{"compound": "WRe2B", "space_group": "Pnma", "method": "PBE", "formation energy per atom [eV/atom]": -0.22}
{"compound": "PtAu₇In₂", "space_group": "C2/m, monoclinic", "system": "spin-unpolarized", "method": "r2SCAN", "mean atomic volume [Å³/atom]": 17.9}
{"compound": "RbMn₃CrO₈", "space_group": "Cm, monoclinic", "method": "r2SCAN+rVV10", "mean atomic volume [Å³/atom]": 10.6}
{"compound": "Rb₃PdH₅", "space_group": "P4/mbm, tetragonal", "experimental value": "volume = 20.24 Å³/atom (diffraction)", "method": "PBE", "mean atomic volume [Å³/atom]": 20.8}
{"compound": "YbZnSi", "space_group": "P6₃/mmc, hexagonal", "method": "HSE06", "net spin moment [μB per atom]": 0.00}
{"compound": "NaBC₂O₆", "space_group": "I4̄2d, tetragonal", "method": "r2SCAN", "density ρ [g/cc]": 2.22, "energy relative to competing phases [meV atom⁻¹]": 64, "cohesive energy Ec [eV/atom]": 5.71}
{"compound": "V₂BC", "space_group": "Cmcm, orthorhombic", "method": "r2SCAN", "net spin moment [μB per atom]": 0.00}
{"compound": "Fe2P", "space_group": "P-62m", "experimental value": "density = 6.9 g/cm³ (hexagonal, theoretical density)", "method": "PBE", "density ρ [g/cc]": 7.11, "energy relative to competing phases [meV atom⁻¹]": 10, "cohesive energy Ec [eV/atom]": 4.90, "density of states at the Fermi level [per eV per atom]": 0.95}
{"compound": "Na₅La₆O₆Br₁₃", "space_group": "Cmm2, orthorhombic", "method": "r2SCAN", "net spin moment [μB per atom]": 0.00}
{"compound": "CoOsS₄", "space_group": "P2₁/c, monoclinic", "method": "r2SCAN", "density ρ [g/cc]": 7.14, "energy relative to competing phases [meV atom⁻¹]": 10, "cohesive energy Ec [eV/atom]": 4.58, "density of states at the Fermi level [per eV per atom]": 0.18}
{"compound": "KGeCl₃", "space_group": "P2₁2₁2₁, orthorhombic", "method": "HSE06", "calculated smallest direct band-gap energy Eg,dir [eV]": 4.19}
{"compound": "NaH₂BS₃O₁₂", "space_group": "P1, triclinic", "method": "HSE06", "calculated smallest direct band-gap energy Eg,dir [eV]": 8.47}
{"compound": "Li3Mn2In3O8", "space_group": "R3m", "method": "r2SCAN+U", "calculated bandgap energy [eV]": 0.97}
{"compound": "Bi₂O₂Se", "space_group": "P3̄, trigonal", "experimental value": "Bi2O2Se (I4/mmm): formation enthalpy = -437.7 kJ/mol (298 K, temperature dependence of measured decomposition pressure)", "method": "r2SCAN+D4", "formation energy per atom [eV/atom]": -1.05}
{"compound": "SrMnHf₂O₆", "space_group": "Pmc2₁, orthorhombic", "method": "r2SCAN+U", "maximum on-site magnetic moment [Bohr magnetons]": 4.13, "spontaneous magnetization [T]": 0.00, "energy of the lowest non-ferromagnetic order relative to the ferromagnetic state [meV per magnetic atom]": -8}
{"compound": "RbTlSe₂", "space_group": "I4̄2d, tetragonal", "method": "PBE", "density ρ [g/cc]": 4.93, "energy relative to competing phases [meV atom⁻¹]": 16, "cohesive energy Ec [eV/atom]": 2.64}